DFT results

MoTi3CN3 in Pmm2, #25 / PBEsol / Debye temperature from elastic constants 844.0 K
rubidium silver rhodium fluoride RbAg2RhF6 in R-3, #148, +0.8% biaxial strain in the (11-20) plane / r2SCAN+D3(BJ)-ATM+SOC / energy relative to the unstrained structure 0.260 meV atom⁻¹ / avg. in-plane stress (+ = tension) 0.322 GPa
lanthanum indium silicide La2InSi in P4/mmm, #123 / v2-sregTM / density of electronic states g(E) within roughly 0.2 eV on either side of the Fermi level 0.658 states/eV per atom / average Fermi velocity 3.943 10⁵ m/s
cobalt tin oxide CoSnO2 in P6_3/mmc, #194 / PBEsol (remark: without LO-TO splitting) / highest-frequency Γ mode without LO–TO splitting 557 cm-1
YVO4 in I41/amd, -1.5% biaxial strain in the (001) plane / GLLB-SC / calculated lowest direct band-gap energy E_dir 4.931 eV [experiment: unstrained YVO4 (zircon, I41/amd): band gap = 3.8 eV (single crystal, optical absorption and reflectance)]
TiNbCu3Al3 in P4mm / PBEsol / average volume per atom 14.4 A^3/atom
Ta4Au in Fmmm / r2SCAN / unit-cell parameter a 3.443 Å / lattice parameter b 4.564 Å / c-axis length 22.69 Å / density 17.15 g/cm³ / average nearest-neighbor distance 2.831 Å / average distance from Ta to its 14 nearest neighbors 3.042 Å
BaCdO2 in R-3m / PBEsol (remark: without LO-TO splitting) / highest-frequency Γ mode without LO–TO splitting 408 cm-1
Ni3Rh in Pm-3m / r2SCAN (remark: without LO-TO splitting) / highest-frequency Γ mode without LO–TO splitting 265 cm-1
strontium gallium hydride SrGa2H2 in P-3m1, #164 / PBEsol / c33 68.40 GPa / c44 47.59 GPa / Poisson's ratio ν_H in the Hill approximation 0.145 / longitudinal acoustic velocity (polycrystalline average) 4.737 km s⁻¹ / transverse sound velocity v_t of the polycrystalline aggregate 3.052 km s⁻¹ / Debye temperature from elastic constants 404.0 K
InAl2BN4 in P-42m, +2% biaxial strain in the (001) plane / TASK / calculated E_g 2.80 eV
Pd-In compound Pd2In3 in P-3m1, #164, +1% uniaxial strain along [11-20] / revTPSS / density of electronic states g(E) within roughly 0.2 eV on either side of the Fermi level 0.303 states/eV per atom
lead tin oxide Pb3SnO6 in R-3, #148, +1% uniaxial strain along [11-20] / LDA / average volume per atom 13.9 A^3/atom
BaSr4O5 in C2/m / r2SCAN / average distance from Sr to its 6 nearest neighbors 2.601 Å
Al3GaAsSb3 in P3m1, #156 / HSE06 / calculated lowest direct band-gap energy E_dir 0.218 eV
SrAs2 in P21/m / r2SCAN / incompressibility 46 GPa
lithium vanadium iodide LiVI3 in P6_3/mmc, #194 / PBEsol (remark: not the ground state; without LO-TO splitting) / highest-frequency Γ mode without LO–TO splitting 249 cm-1
GaZn3Pd3Ba3Si2 in Cm, #8 / PBEsol / average volume per atom 23.1 A^3/atom
rubidium scandium oxide RbScO2 in P4/nmm, #129, at 3 GPa / PBEsol / softest optical mode frequency at q = 0 (negative if unstable) 75.25 cm-1 / relative permittivity ε_r (electronic contribution, averaged over directions) 3.426 / orientationally averaged refractive index in the long-wavelength limit 1.851 / birefringence n_∥ − n_⊥ relative to the optic axis 0.066
AuSbF6 in R-3, #148 / PBEsol / calculated lowest direct band-gap energy E_dir 0.367 eV
Mg6Se5O in P31m / r2SCAN / maximum phonon frequency at Γ (simulation cell) 472.7 cm-1 / energy of mixing ΔE_mix (reference states: MgSe and MgO, both in space group P63mc) 63.07 meV atom⁻¹
cobalt niobium silicide Co2NbSi2 in I4/mmm, #139, +2.4% biaxial strain in the (100) plane / r2SCAN / average volume per atom 12.9 A^3/atom
Mg-Cu-In compound MgCu3In2 in P-3m1, #164 / MACE-MPA-0 (machine-learned potential) / incompressibility 75 GPa
Ti-Al compound TiAl2 in Cmmm, #65, -3% biaxial strain in the (100) plane / rev-vdW-DF2 / softest optical mode frequency at q = 0 (negative if unstable) 207.7 cm-1
MgCN2 in R-3m, +0.75% shear strain between [11-20] and [1-100] / BEEF-vdW / energy relative to the unstrained structure 0.114 meV atom⁻¹ / shear component of the stress tensor 0.387 GPa
Sc2HfSnC in P4/mmm / PBEsol / softest optical mode frequency at q = 0 (negative if unstable) 123.1 cm-1 / basal-plane resistivity due to electron-phonon scattering at 300 K 30.08 uOhm cm / phonon resistivity ρ_ph parallel to c at T = 300 K 29.59 uOhm cm / λ 0.310 / electron mean free path λ (300 K) 5.467 nm
zinc orthogermanate (Zn2GeO4) in Imma, #74 / LDA / formation energy per atom -1.77 eV atom⁻¹
Sb3GaSe2S2Te2 in Cm, #8 / r2SCAN+D3(BJ) (remark: doubtful) / relative permittivity ε_r (electronic contribution, averaged over directions) 15.44 / orientationally averaged refractive index in the long-wavelength limit 3.930
RbKH2F4 in I422, #97 / PBE0 / average volume per atom 14.9 A^3/atom
PbSnCd2PSb3 in P1, #1 / PET-OMat-S (machine-learned potential) / average volume per atom 34.3 A^3/atom
zinc lead telluride Zn2Pb3Te5 in I-4m2, #119 / PBEsol / formation energy per atom -0.16 eV atom⁻¹
CaLa2GeN in P4/mmm / PET-MAD-S 1.6 (machine-learned potential) / softest optical mode frequency at q = 0 (negative if unstable) 52.93 cm-1